crystal & space group & system & theory & remark & result & experiment \\
\hline
alpha-BiB3O6 & - & - & HSE06+D3 & - & high-frequency dielectric constant 3.24 & electronic permittivity 2.9 (monoclinic, single crystal, along b, 300 K, polarized IR reflectivity) \\
Th3P4-type La3Se4 & - & - & rVV10 & - & lattice parameter a 9.187 Å & a = 9.06 Å (diffraction) \\
Ag2MoI4O14 & No. 15 & - & r2SCAN+D3 & - & volume 14.4 Å3/atom & volume 14.80 Å³/atom (293 K, diffraction) \\
rock-salt VN & Fm-3m & - & DFT (PBEsol) & - & net spin moment 0.00 μ_B/atom & - \\
sulvanite Cu3VS4 & P-43m & on the r2SCAN structure & an optimally tuned hybrid with spin-orbit coupling & - & computed energy gap 2.18 eV & band gap 1.3 eV (infrared absorption edge) \\
Tl3AsSe3 & R3m & - & DFT (PBEsol) & - & c lattice constant 7.060 Å & a = 9.87, c = 7.094 Å (diffraction) \\
Nb2AlC MAX phase & P63/mmc & - & r2SCAN+rVV10 & without LO-TO splitting & highest Γ-point phonon frequency 640 cm-1 & - \\
Cs3Cu2I5 & No. 62 & - & B3LYP & - & formation enthalpy -1.24 eV/atom & - \\